Task: estimate the HSE result for Zr4Co5Ag3Sn4 (P-43m).
Answer: calculated electronic band gap 0.0 eV

Q: What does HSE give for CuAu-I ordered InGaAs2 (P-4m2)?
A: The calculated minimum direct band gap is 0.673 eV and the median optical transition energy E$_{med}$ is 4.339 eV.
In the lab, Ga0.5In0.5As (alloy, F-43m) shows a band gap of 0.72 eV (polycrystal, 300 K, direct, n = 5e16 to 2.5e18 cm-3, photoconductivity).

Task: estimate the HSE result for Cd$_3$Zn$_5$S$_6$Te$_2$ (P3m1).
Answer: E$_f$ -0.8 eV atom⁻¹

Q: What does rev-vdW-DF2 give for germanium tetrahydride (Pmma)?
A: The average volume per atom is 13 A^3/atom.

Task: estimate the r2SCAN+D3(BJ) result for C$_2$H$_5$Cl (P2$_1$/c) (remark: without LO-TO splitting).
Answer: highest Γ-point phonon frequency 3166 cm⁻¹

Task: estimate the WC result for MgGeAs2 (P-4m2).
Answer: calculated electronic band gap 0.0 eV

Q: What does OFR2 give for WZ indium(III) phosphide ([0001], [1$\bar{1}$00] shear strain component = +0.75%)?
A: The electron band mass is 0.07 m0.
In experiments on InP (P63mc), the electron mass is 0.078 m_e (nanostructure, along c, magneto-photoluminescence up to 29 T).

Q: What does MACE-MPA-0 (machine-learned potential) give for MoNi2Cu (I4/mmm)?
A: The C$_{44}$ is 130.1 GPa, the ν (Hill average) is 0.317, the polycrystalline longitudinal sound velocity is 6.138 km/s, the transverse wave speed c$_T$ in a polycrystalline solid is 3.174 km/s and the Debye temperature from elastic constants is 458.4 K.

Task: estimate the r2SCAN+rVV10 result for Mg$_3$La$_2$O$_6$ (R3m).
Answer: E$_f$ -3.0 eV atom⁻¹

Task: estimate the rev-vdW-DF2 result for TiPtO$_4$ (C2/m).
Answer: E$_f$ -1.8 eV atom⁻¹

Q: What does HSE give for Zn$_2$Ge$_3$O$_8$ (C2/m)?
A: The calculated minimum direct band gap is 4.255 eV.

Task: estimate the r²SCAN result for TaPt$_2$Ni (I4/mmm).
Answer: average volume per atom 15 A^3/atom

Task: estimate the r²SCAN result for Ti$_2$W$_3$Ni (C2) (pressurized to 6 GPa).
Answer: calculated electronic band gap 0.0 eV

Q: What does DFT-LDA give for NiC$_2$N$_2$SeS (Cm) (up-up-down spin configuration)?
A: The maximum local spin moment is 1.148 Bohr magnetons.

Q: What does DFT-LDA give for MgGa$_2$SnN$_4$ (Pmm2) (uniaxial strain ∥ [010]: -2.4%)?
A: The calculated minimum direct band gap is 0.619 eV.

Q: What does AM05 give for Pd$_2$AuIn$_4$ (C2/m) (remark: doubtful: it includes the strain energy of another functional's geometry)?
A: The E$_f$ is -0.3 eV atom⁻¹.